{"compound": "MnN₂O₆", "space_group": "Pa3̄, #205", "method": "PBE", "magnetic moment [μ_B/atom]": 0.56}
{"compound": "Sr2ZrSnO6", "space_group": "Fm-3m", "method": "HSE06@PBE", "computed minimum vertical band gap [eV]": 5.896}
{"compound": "Cu2InGaO4", "space_group": "P-3m1", "method": "PBEsol", "electron effective mass [m_0]": 0.45}
{"compound": "Sr₂HfNbO₆", "space_group": "P4/mmm, #123", "system": "at 6 GPa", "method": "r2SCAN", "relative change in volume ΔV/V_0 [%]": -3.060}
{"compound": "tetragonal BaTiO₃", "system": "-1% uniaxial strain along [001]", "method": "PBEsol", "energy relative to the unstrained structure [meV atom⁻¹]": 0.496, "uniaxial stress σ (positive in tension) [GPa]": -1.024}
{"compound": "Ti₂VTa₂C₅", "space_group": "R3̄m, #166", "system": "-1.5% biaxial strain in the (0001) plane", "method": "PBE", "lattice parameter along the a axis [Å]": 3.045, "lattice parameter c [Å]": 38.02, "calculated density [g/cm3]": 9.278, "mean nearest-neighbour distance [Å]": 2.159, "minimum first-shell distance around C [Å]": 2.114, "largest C–ligand distance in the first coordination shell [Å]": 2.202}
{"compound": "TiHfCN", "space_group": "P4/mmm, #123", "system": "+0.75% biaxial strain in the (001) plane", "method": "r2SCAN", "DOS within ~0.2 eV of E_F [states/eV per atom]": 0.279, "average v_F [10⁵ m/s]": 7.035, "energy relative to the unstrained structure [meV atom⁻¹]": 2.415, "average of the two in-plane principal stresses (tension taken as positive) [GPa]": 4.917}
{"compound": "NbMoN₂", "space_group": "P3̄m1, #164", "method": "PET-OMAD-S (machine-learned potential)", "arithmetic mean of the Voigt and Reuss shear moduli [GPa]": 201.6, "Young's modulus (Voigt–Reuss–Hill average) [GPa]": 502.5, "elastic constant C11 [GPa]": 514.6, "elastic constant C12 [GPa]": 210.2, "elastic constant C13 [GPa]": 206.0, "elastic constant C33 [GPa]": 725.0}
{"compound": "Li2TiWO6", "space_group": "R3", "system": "at 3 GPa", "method": "PBEsol", "lattice parameter along the a axis [Å]": 5.034, "lattice parameter c [Å]": 13.84, "calculated density [g/cm3]": 5.601, "mean nearest-neighbour distance [Å]": 1.885, "minimum first-shell distance around Li [Å]": 2.052, "largest Li–ligand distance in the first coordination shell [Å]": 2.203}
{"compound": "demicheleite-(I) (BiSI)", "space_group": "Pnma", "method": "PBE+D3(BJ)", "volume [A^3/atom]": 29.9, "measured": "volume = 29.62 Å³/atom (diffraction)"}
{"compound": "Gd₂Zn₆Ge₃", "space_group": "P6̄2m, #189", "method": "PBE+U", "formation energy per atom [eV/atom]": -0.37}
{"compound": "Mg2Pb", "space_group": "Fm-3m", "system": "on the lattice of Mg2Sn", "method": "AM05", "arithmetic mean of the Voigt and Reuss shear moduli [GPa]": 26.52, "Young's modulus (Voigt–Reuss–Hill average) [GPa]": 67.13, "elastic constant C11 [GPa]": 78.14, "elastic constant C12 [GPa]": 32.58, "elastic constant C44 [GPa]": 29.35, "Poisson's ratio (Voigt–Reuss–Hill average)": 0.266, "measured": "unstrained Mg2Pb (Fm-3m): shear modulus = 28.3 GPa, Young's modulus = 68.2 GPa, C11 = 71.7 GPa, C12 = 22.1 GPa, C44 = 30.9 GPa, Poisson's ratio = 0.21"}
{"compound": "Li2O3", "space_group": "C2/m", "method": "PBE", "computed band gap [eV]": 0.00}
{"compound": "B2 LaMg", "space_group": "Pm3̄m, #221", "method": "r2SCAN", "formation energy per atom [eV/atom]": -0.14, "measured": "formation enthalpy = -17.991 kJ/mol (298 K)"}
{"compound": "HfMo₂Cr", "space_group": "P2/m, #10", "method": "PBEsol", "remark": "without LO-TO splitting", "highest-frequency Γ mode without LO–TO splitting [cm-1]": 257}
{"compound": "Sb₃B₅N₈", "space_group": "P3m1, #156", "method": "r²SCAN+D3(BJ)", "volume [A^3/atom]": 11.7}
{"compound": "Ga4AlAs3Sb2", "space_group": "Cm", "system": "-0.8% biaxial strain in the (001) plane", "method": "PBE", "volume [A^3/atom]": 25.8}
{"compound": "Ni₄AuCuSn₂", "space_group": "R3̄m, #166", "method": "BLYP", "DOS within ~0.2 eV of E_F [states/eV per atom]": 0.598}
{"compound": "InGaO₃", "space_group": "R3̄, #148", "system": "-2.4% uniaxial strain along [1-100]", "method": "PBE", "remark": "doubtful", "average lateral strain [%]": 0.856}
{"compound": "SiC", "space_group": "Cm, #8", "method": "RPBE+D3", "DOS within ~0.2 eV of E_F [states/eV per atom]": 0.168}
{"compound": "LuNiAu₁₂", "space_group": "Fm3̄c, #226", "method": "PBE", "lattice parameter along the a axis [Å]": 12.96}
{"compound": "Co₂OTe", "space_group": "P2₁/m, #11", "method": "SevenNet-0 (machine-learned potential)", "remark": "doubtful; without LO-TO splitting", "highest-frequency Γ mode without LO–TO splitting [cm-1]": 338}
{"compound": "zinc-blende Sn₀.₅Ge₀.₅", "method": "r²SCAN+D3(BJ)", "computed band gap [eV]": 0.00}
{"compound": "inverse perovskite Ti₃InN", "system": "+1.5% uniaxial strain along [110]", "method": "PBEsol", "min. optical phonon freq. at Γ (imag. as negative) [cm-1]": 155.1}